At the PET-OMat-S (machine-learned potential) level, titanium monosilicide in Cmmm, No. 65 (remark: without LO-TO splitting) shows an ω_max(Γ) of 368 1/cm.

At the DFT-PBE level, MoRu2Al in Fm-3m (remark: without LO-TO splitting) shows an ω_max(Γ) of 305 1/cm.

At the PET-MAD-S 1.6 (machine-learned potential) level, PbGe7 in Amm2, No. 38 (remark: without LO-TO splitting) shows an ω_max(Γ) of 270 1/cm.

According to DFT (LDA), ordered ZnS0.5Se0.5 in P3m1, No. 156 (at 2 GPa) (remark: without LO-TO splitting) has an ω_max(Γ) of 371 1/cm.

At the DFT-PBE level, L12 Pt3In in Pm-3m (remark: without LO-TO splitting) shows an ω_max(Γ) of 177 1/cm.

According to MACE-MPA-0 (machine-learned potential), MoSnSi in P3_212, No. 153 (remark: without LO-TO splitting) has an ω_max(Γ) of 248 1/cm.

According to DFT-PBEsol, NbMnCoAl in F-43m, No. 216 (-1.5% biaxial strain in the (001) plane, other dimensions held) (remark: without LO-TO splitting) has an ω_max(Γ) of 359 1/cm.

According to DFT-PBEsol, copper indium selenide in R3m, No. 160 (remark: without LO-TO splitting) has an ω_max(Γ) of 225 1/cm. Experimentally, CuInSe2 (I-42d) has a highest zone-centre phonon of 212 cm⁻¹ (unpolarised far-infrared reflectivity).

At the PET-OMAD-S+D3(BJ) (machine-learned potential) level, TlGaSeTe in R3m, No. 160 (remark: without LO-TO splitting) shows an ω_max(Γ) of 242 1/cm.

According to PET-OMAD-S (machine-learned potential), HfTa3C4 in Pm-3m, No. 221 (at 7.5 GPa) (remark: without LO-TO splitting) has an ω_max(Γ) of 682 1/cm.

According to DFT-PBEsol, Pb4S2SeTe in P3m1, No. 156 (remark: without LO-TO splitting) has an ω_max(Γ) of 225 1/cm.

At the MACE-MPA-0 (machine-learned potential) level, La2AgCuAs4 in P-4m2, No. 115 (remark: without LO-TO splitting) shows an ω_max(Γ) of 174 1/cm.

At the DFT (LDA) level, ordered Hf0.5Zr0.5O2 in P-4m2, No. 115 (remark: without LO-TO splitting) shows an ω_max(Γ) of 666 1/cm.

According to DFT-PBEsol, cubic tungstic oxide (remark: without LO-TO splitting) has an ω_max(Γ) of 583 1/cm.

According to rev-vdW-DF2, WSeTe in P-3m1 (remark: without LO-TO splitting) has an ω_max(Γ) of 275 1/cm.

At the DFT-PBEsol level, anhydrite II (anhydrous calcium sulfate) (-2.4% biaxial strain in the (001) plane, other dimensions held) (remark: without LO-TO splitting) shows an ω_max(Γ) of 1126 1/cm. When unstrained CaSO4 (Cmcm) is measured, the highest zone-centre phonon is 1160 cm⁻¹ (Raman).